First-principles data

1. ordered In0.4Ga0.6N [R3m]: SCAN calculated minimum direct band gap 0.449 eV; vs expt.: In0.4Ga0.6N (alloy, P63mc): band gap 2.05 eV (film, optical transmission)
2. Ba2OTe [R-3m], -0.75% biaxial strain in the (11-20) plane: HSE06@PBE calculated minimum direct band gap 2.361 eV; vs expt.: unstrained Ba2OTe (P4/nmm): optical gap 3.0 eV (approximate value)
3. ordered Mg0.75Zn0.25O [P4/mmm]: HSE06@PBE calculated minimum direct band gap 5.619 eV
4. Cd3ZnS4 [Cmmm]: HSE06@PBE calculated minimum direct band gap 1.129 eV
5. InBP2 [R3m]: DFT-r2SCAN calculated minimum direct band gap 0.473 eV
6. Mg2SnGeO6 [R3]: DFT-PBE calculated minimum direct band gap 3.412 eV
7. cubic perovskite strontium zirconium trioxide, at p = 5 GPa: GW (G0W0 from PBE) calculated minimum direct band gap 5.270 eV
8. Cs6OBr4 [R-3c]: DFT-PBEsol calculated minimum direct band gap 1.882 eV